DFT results

Task: estimate the r2SCAN result for Ca4Ti3O10 (I4/mmm) (at 20 GPa).
Answer: cell volume per atom 10.8 Å³ per atom

Q: What does LDA give for ZrB (Pnma)?
A: The cell volume per atom is 12.9 Å³ per atom.

Q: What does LDA give for Pb4SSe2Te (No. 160)?
A: The cell volume per atom is 28.1 Å³ per atom.

Q: What does HSE06 give for Lu4ZrSn3O14 (R-3m)?
A: The cell volume per atom is 12.6 Å³ per atom.

Q: What does r2SCAN give for Na4Y2ScInS8 (C2/m)?
A: The cell volume per atom is 21.6 Å³ per atom.

Task: estimate the HSE06 result for Nb2IrCo (No. 166) (remark: doubtful: the cell isn't fully relaxed).
Answer: cell volume per atom 15.7 Å³ per atom

Task: estimate the PET-OMat-S (machine-learned potential) result for Nb7Ge (No. 139) (under uniaxial strain of +3% in the [110] direction).
Answer: cell volume per atom 18.1 Å³ per atom

Q: What does PET-OMat-S (machine-learned potential) give for Pt4Cu3Ag2 (No. 44)?
A: The cell volume per atom is 14.9 Å³ per atom.

Q: What does r²SCAN-L give for Be3HgS4 (No. 215)?
A: The cell volume per atom is 17.1 Å³ per atom.

Task: estimate the PBEsol result for K3AuSn4 (No. 59) (under 3 GPa).
Answer: cell volume per atom 30.8 Å³ per atom

Q: What does PET-MAD-S 1.6 (machine-learned potential) give for Mg2CdZn2Se5 (No. 119) (under uniaxial strain of +1.2% in the [100] direction)?
A: The cell volume per atom is 25.4 Å³ per atom.

Task: estimate the SCAN result for LaSO (No. 64) (-3.6% isotropic strain within the (010) plane).
Answer: cell volume per atom 18.5 Å³ per atom
Experiment gives unstrained LaSO (Cmce) a volume of 19.43 Å³/atom (diffraction).